Q: What does r²SCAN give for tetragonal ZrBaN2 (space group I-42d)?
A: The calculated minimum direct energy gap is 2.696 eV.
Measurements on ZrBaN2 (P4/nmm) find a smallest direct gap of 1.99 eV (298 K, diffuse reflectance).

Task: estimate the r²SCAN result for orthorhombic Pd2YLa (space group Amm2).
Answer: average volume per atom 24 Å³/atom

Task: estimate the PET-MAD-S 1.6 (machine-learned potential) result for trigonal V2HfBaO8 (space group P-3m1) (+2% biaxial strain in the (10-10) plane).
Answer: elastic strain energy 4.180 meV/atom and mean in-plane normal stress in the tension-positive convention 1.830 GPa

Q: What does PET-OMAD-S (machine-learned potential) give for cubic BiRuZrLi (space group F-43m) (remark: without LO-TO splitting)?
A: The highest optical phonon frequency at Γ is 354 cm^-1.

Q: What does DD-r2SCANH give for Sn2SiGeSe6 (space group P21)?
A: The calculated Eg is 1.7 eV.

Q: What does PBEsol give for monoclinic Tl2Li3Br5 (space group C2/m) (-0.5% biaxial strain in the (001) plane)?
A: The elastic strain energy is 0.162 meV/atom and the mean in-plane normal stress in the tension-positive convention is -0.197 GPa.

Q: What does r²SCAN give for tetragonal GaAg2BSe4 (space group I-4)?
A: The average volume per atom is 22 Å³/atom.

Task: estimate the r²SCAN result for monoclinic Zn4Cd2SOTe4 (space group C2).
Answer: lowest Γ-point phonon frequency excluding acoustic modes (imaginary reported as negative) 37.51 cm^-1

Q: What does SevenNet-0 (machine-learned potential) give for SrZnO2 (space group R-3m) (-1.2% biaxial strain in the (0001) plane)?
A: The elastic strain energy is 1.371 meV/atom and the mean in-plane normal stress in the tension-positive convention is -0.943 GPa.

Q: What does PBEsol give for triclinic AlGaCdSTeSe2 (space group P1)?
A: The longitudinal sound speed in the polycrystalline material is 3.557 km/s, the isotropic aggregate VS is 1.997 km/s and the ΘD (elastic) is 222.8 K.

Q: What does PBEsol give for tetragonal W5V3 (space group P4/mmm)?
A: The second-order elastic constant C33 is 470.1 GPa, the second-order elastic constant C44 is 85.45 GPa, the polycrystalline Poisson's ratio ν (Hill average) is 0.331, the longitudinal sound speed in the polycrystalline material is 5.229 km/s, the isotropic aggregate VS is 2.629 km/s and the ΘD (elastic) is 359.4 K.

Task: estimate the LDA result for HfAsP (space group P4/nmm).
Answer: average volume per atom 17 Å³/atom